Task: estimate the DFT (PBEsol) result for Zn3MoO6 [R3] (+2% biaxial strain in the (0001) plane).
Answer: softest optical mode frequency at q = 0 (negative if unstable) 57.61 cm-1, direction-averaged optical dielectric constant 5.213, polarization-averaged long-wavelength refractive index 2.283 and signed birefringence (n_ε − n_ω) -0.253

In the lab, unstrained GaN (wurtzite, P63mc) shows a band gap of 3.5 eV.
Task: estimate the hybrid DFT (HSE06) result for gallium nitride (biaxially strained by +3% in the (10-10) plane, cell otherwise fixed).
Answer: computed smallest direct gap 2.661 eV, E_strain 28.91 meV/atom and average in-plane stress (tensile positive) 12.75 GPa

Q: What does PET-OMat-S (machine-learned potential) give for trigonal copper thorium antimonide (Cu2ThSb2) [P-3m1, trigonal]?
A: The G_H is 23.30 GPa, the aggregate Young's modulus Y (VRH) is 63.48 GPa, the C11 is 150.3 GPa, the C12 is 59.45 GPa, the C13 is 42.95 GPa and the C33 is 112.2 GPa.

Q: What does DFT (r2SCAN) give for L12 Cu3Pt?
A: The EPC constant λ is 0.128 and the electron mean free path at 300 K is 30.15 nm.